Computed values

r2SCAN meta-GGA predicts that BaMnFeOSe2 [P21/m] has a largest atomic magnetic moment of 3.66 μ_B, a saturation magnetization of 0.00 T and an energy of the lowest non-ferromagnetic order relative to the ferromagnetic state of -136 meV per magnetic atom.
r²SCAN+U predicts that LiMnF4 [P21/c] (remark: the magnetic order is undecided) has a largest atomic magnetic moment of 3.28 μ_B, a saturation magnetization of 0.71 T and an energy of the lowest non-ferromagnetic order relative to the ferromagnetic state of 0.0 meV per magnetic atom.
r2SCAN meta-GGA predicts that EuBeP [P-6m2] has a largest atomic magnetic moment of 6.91 μ_B, a saturation magnetization of 1.64 T, a magnitude of the spin polarization at the Fermi level of 12 % and an energy of the lowest non-ferromagnetic order relative to the ferromagnetic state of 17 meV per magnetic atom.
r²SCAN+U predicts that Ca4VO5 [R-3m] has a largest atomic magnetic moment of 2.25 μ_B and an energy of the lowest non-ferromagnetic order relative to the ferromagnetic state of -81 meV per magnetic atom.
r²SCAN+U gives BaFeO3 [Pnnm] a largest atomic magnetic moment of 1.81 μ_B, a saturation magnetization of 0.00 T and an energy of the lowest non-ferromagnetic order relative to the ferromagnetic state of -39 meV per magnetic atom. Experiment gives BaFeO3 (cubic perovskite, Pm-3m) a saturation moment per atom of 0.7 μB (powder, in a saturating field, magnetisation).
r²SCAN+rVV10 predicts that Li2EuBe2Si2 [R-3m] (remark: the magnetic order is undecided) has a largest atomic magnetic moment of 6.70 μ_B, a saturation magnetization of 0.00 T, a magnitude of the spin polarization at the Fermi level of 0.0 % and an energy of the lowest non-ferromagnetic order relative to the ferromagnetic state of -2 meV per magnetic atom.
r2SCAN meta-GGA gives ZrFe5 [F-43m] a largest atomic magnetic moment of 3.13 μ_B, a saturation magnetization of 1.68 T, a magnitude of the spin polarization at the Fermi level of 34 % and an energy of the lowest non-ferromagnetic order relative to the ferromagnetic state of 182 meV per magnetic atom.
r²SCAN+U+rVV10 gives MnTeBr6 [R3] (remark: the magnetic order is undecided) a largest atomic magnetic moment of 4.55 μ_B, a saturation magnetization of 0.00 T and an energy of the lowest non-ferromagnetic order relative to the ferromagnetic state of 0.0 meV per magnetic atom.
r²SCAN+U+rVV10 gives CrWCl6 [P-31m] a largest atomic magnetic moment of 2.66 μ_B, a saturation magnetization of 0.00 T and an energy of the lowest non-ferromagnetic order relative to the ferromagnetic state of -108 meV per magnetic atom.
r²SCAN+U+rVV10 predicts that lithium manganese dioxide [Cmc21] has a largest atomic magnetic moment of 3.27 μ_B, a saturation magnetization of 0.00 T and an energy of the lowest non-ferromagnetic order relative to the ferromagnetic state of -47.8 meV per magnetic atom. In the lab, LiMnO2 (Pmmn) shows an ordered moment of 3.69 μB (for Mn, 11 K, neutron powder diffraction).
r²SCAN+U predicts that NbVO3(OH) [Cc] has a largest atomic magnetic moment of 2.06 μ_B, a saturation magnetization of 0.49 T and an energy of the lowest non-ferromagnetic order relative to the ferromagnetic state of 3 meV per magnetic atom.
r2SCAN meta-GGA predicts that EuMnSi [P4/nmm] has a largest atomic magnetic moment of 6.83 μ_B, a saturation magnetization of 0.00 T, a magnitude of the spin polarization at the Fermi level of 0.0 % and an energy of the lowest non-ferromagnetic order relative to the ferromagnetic state of -96.7 meV per magnetic atom.